First-principles data

Task: estimate the rigid-ion Morse (force field) result for Mg4GeSiO8 (space group P3m1) (-1.6% uniaxial strain along [0001]).
Answer: V/N 11 Å^3/atom

Task: estimate the PBE result for zirconium rhodium boride (ZrRh$_{3}$B$_{2}$) (space group #191).
Answer: V/N 13 Å^3/atom

Experiment gives ZnSe (F-43m) a volume of 22.55 Å³/atom (diffraction).
Q: What does Stillinger-Weber (force field) give for zinc-blende ZnSe?
A: The V/N is 23 Å^3/atom.

When unstrained SmS (Fm-3m) is measured, the volume is 23.15 Å³/atom (diffraction).
Task: estimate the PET-OMat-S (machine-learned potential) result for SmS (space group Fm-3m) (-1% uniaxial strain along [110]).
Answer: V/N 23 Å^3/atom

Q: What does GFN1-xTB (tight binding) give for Si$_{5}$Ge$_{7}$ (space group #8) (at 1 gigapascals)?
A: The V/N is 23 Å^3/atom.

Measurements on NaF (Fm-3m) find a volume of 12.44 Å³/atom (303 K, diffraction).
Task: estimate the PET-OMat-S+D3(BJ) (machine-learned potential) result for villiaumite (sodium fluoride).
Answer: V/N 12 Å^3/atom

Experiment gives BaGa2H2 (P-3m1) a volume of 17.40 Å³/atom (diffraction).
Task: estimate the vdW-DF-cx result for barium gallium hydride (BaGa$_{2}$H$_{2}$) (space group #164).
Answer: V/N 17 Å^3/atom

Task: estimate the PBEsol result for HfTiGe$_{2}$O$_{8}$ (space group #6) (+0.8% uniaxial deformation along [010]).
Answer: V/N 17 Å^3/atom

Q: What does PBEsol give for zinc hafnium oxide (ZnHf$_{2}$O$_{5}$) (space group #63)?
A: The V/N is 13 Å^3/atom.

Q: What does PBE+U give for nickel tin oxide (Ni$_{7}$SnO$_{12}$) (space group #148)?
A: The V/N is 10 Å^3/atom.

Task: estimate the PET-OMat-S (machine-learned potential) result for BaSrSbCl (space group #123).
Answer: V/N 38 Å^3/atom

Task: estimate the PBE result for the Ag-Cu-Sn compound Ag$_{3}$Cu$_{3}$Sn$_{2}$ (space group #25).
Answer: V/N 17 Å^3/atom